DFT results

formula  space group  system  method  remark  result  experiment
monoclinic CaBiSe<sub>3</sub>  C2/m  -  HSE  -  lowest ω<sub>opt</sub>(Γ) (< 0 if imaginary) -30.55 1/cm  -
monoclinic Na<sub>2</sub>Te<sub>5</sub>  C2/m  -  r2SCAN+SOC  doubtful: it includes the strain energy of another functional's geometry  formation energy -0.46 eV/atom  -
tetragonal MoAl<sub>3</sub>  P4/mmm  -  GGA-PBEsol  -  V/N 15.5 Å3/atom  MoAl3 (Cm): volume = 15.11 Å³/atom (diffraction)
rhombohedral Sr<sub>2</sub>AuP  R3m  -  GGA-PBEsol  -  incompressibility 34 GPa  -
orthorhombic LaYPt<sub>2</sub>  Amm2  +1.6% equibiaxial strain in (001), other strain components zero  HISS  -  computed band-gap energy 0.00 eV  -
monoclinic ordered YHf<sub>0.75</sub>Zr<sub>0.25</sub>Bi  C2/m  -  HISS  -  computed band-gap energy 0.00 eV  -
tetragonal Sc<sub>3</sub>Pt<sub>2</sub>Zn  P4/mmm  -  MACE-MPA-0 (machine-learned potential)  -  lowest ω<sub>opt</sub>(Γ) (< 0 if imaginary) 63.96 1/cm  -
orthorhombic TiW<sub>2</sub>Ru  Immm  -  AM05  -  V/N 14.8 Å3/atom  -
cubic Ru<sub>2</sub>AlSi  Fm-3m  +1% [110] uniaxial strain  PET-OMat-S (machine-learned potential)  -  elastic strain energy 1.082 meV per atom; uniaxial stress σ (positive in tension) 2.680 GPa  -
monoclinic ordered In<sub>0.5</sub>Ga<sub>0.25</sub>Al<sub>0.25</sub>P  Cm  -3.6% (100) biaxial strain  r2SCAN+D4  without LO-TO splitting  highest optical phonon frequency at Γ 447 1/cm  -
tetragonal ordered CsNa<sub>0.5</sub>Li<sub>0.5</sub>Te  P-4m2  -  r²SCAN  -  direction-averaged optical dielectric constant 4.063; orientationally averaged refractive index in the long-wavelength limit 2.016; refractive index difference n<sub>e</sub> − n<sub>o</sub> -0.054  -
trigonal SrAg<sub>2</sub>S<sub>2</sub>  P-3m1  -  HSE  -  Debye temperature Θ<sub>D</sub> from the average sound velocity 263.4 K  -